[HSE06 hybrid DFT] Cu2GeS3 (space group Cmc21), Si substituting for Ge, 1 in 6: theoretical largest eigenvalue gap in the neighborhood of the Fermi level = 1.776 eV, theoretical HOMO-LUMO gap = 1.776 eV; vs experimental value: undoped Cu2GeS3 (Cc): band gap 1.65 eV (powder, 295 K, quantum-efficiency edge)